First-principles data

Q: What does a hybrid's calculation of manganese's light (HSE06 ΔSCF on r2SCAN+U's structure, scaled to measurement) give for CdPbBr₄ [I4₁/a]?
A: The Mn²⁺ emission energy is 2.28 eV.

Q: What does r2SCAN meta-GGA give for HfSb2O7 [C2/c]?
A: The volume is 11.8 Å^3/atom.

Q: What does r2SCAN, averaged at 300 K, over all directions give for SiC [Pbam]?
A: The average hole effective mass is 0.92 mₑ.
When SiC (alpha, wurtzite, P63mc) is measured, the hole mass is 1 m_e (300 K).

Q: What does r2SCAN meta-GGA give for Al₂HgSiO₆ [P2₁/c]?
A: The G-modulus is 65 GPa and the elastic modulus is 169 GPa.

Task: estimate the r2SCAN meta-GGA result for MgSrBa₂Si₂O₈ [P-3m1].
Answer: r2SCAN electronic dielectric constant 3.21

Task: estimate the r2SCAN meta-GGA result for Bi₂K₄H [P4₂/mbc].
Answer: density 3.72 g/cm3, formation energy ΔEcp relative to the most competing phases 165 meV/atom, cohesive energy Ec 1.75 eV atom⁻¹ and electronic density of states at the Fermi level N(EF) 0.28 per eV per atom

Q: What does vdW-DF-cx give for Sr₈Rb₂Te₉ [R-3m]?
A: The magnetic moment is 0.00 Bohr magnetons per atom.

Q: What does r2SCAN meta-GGA give for AlAsO₄ [Cmmm]?
A: The volume is 8.9 Å^3/atom.
In experiments on AlAsO4 (P3121), the volume is 13.66 Å³/atom (diffraction).

Q: What does r2SCAN meta-GGA give for the (1 0 3) AlPd₄BaSi₂ surface [P4/mmm]?
A: The surface energy per unit area is 0.96 J/m^2.

Task: estimate the r2SCAN meta-GGA result for the (010) surface of Ca3Au [Pnma].
Answer: work function Φ 2.74 eV

Q: What does r2SCAN+rVV10 give for ordered Mg₀.₂₅Cd₀.₇₅S [P-43m]?
A: The enthalpy of formation is -1.00 eV atom⁻¹.

Task: estimate the r2SCAN meta-GGA result for In₃AuRh [P3m1].
Answer: K0 108 GPa

Task: estimate the r2SCAN meta-GGA result for W₂CuN₃ [P6₃/mmc] (rich: N).
Answer: γ (most stable face and termination, N-rich limit) 2.01 J/m^2 and WF of the most easily formed facet in its most stable termination at the nitrogen-rich chemical potential limit 5.41 eV

Task: estimate the r2SCAN+rVV10 result for In2AsTe [P-3m1].
Answer: K0 31 GPa

Q: What does r2SCAN meta-GGA give for ZrHf₂InRb₃CsSbO₁₂ [P1]?
A: The magnetic moment is 0.00 Bohr magnetons per atom.

Task: estimate the r2SCAN meta-GGA result for the (11-20) Mo₂Zr₃Si₃C surface [P6₃/mcm].
Answer: work function Φ 4.34 eV

Task: estimate the r2SCAN meta-GGA result for the (0001) surface of LaGe3 [R-3m].
Answer: work function Φ 3.46 eV

Q: What does r2SCAN meta-GGA give for Sc4GeP2Se [P4/mmm]?
A: The K0 is 94 GPa.

Q: What does DFT-LDA give for the (10-11) surface of YNi2 [P6/mmm] (no spin)?
A: The work function Φ is 4.00 eV.

Q: What does r2SCAN meta-GGA give for the (10-14) Ta₂₀N₁₉ surface [R-3m]?
A: The work function Φ is 5.12 eV.

Q: What does r2SCAN meta-GGA give for AlFe₃GeSi₂ [Pmma]?
A: The volume is 11.8 Å^3/atom.

Q: What does r2SCAN meta-GGA give for the (01-12) Te₁₅SeO₄₈ surface [R-3] (remark: may be polar)?
A: The surface energy per unit area is 1.42 J/m^2.

Task: estimate the r2SCAN meta-GGA result for the (0 1 0) Al₂Cd₂O₅ surface [Ima2].
Answer: ionisation energy 6.17 eV

Task: estimate the r2SCAN meta-GGA result for AgY₁₅Ba₃₂O₄₈F₁₆ [Cm].
Answer: density 5.52 g/cm3, formation energy ΔEcp relative to the most competing phases 9 meV/atom and cohesive energy Ec 5.90 eV atom⁻¹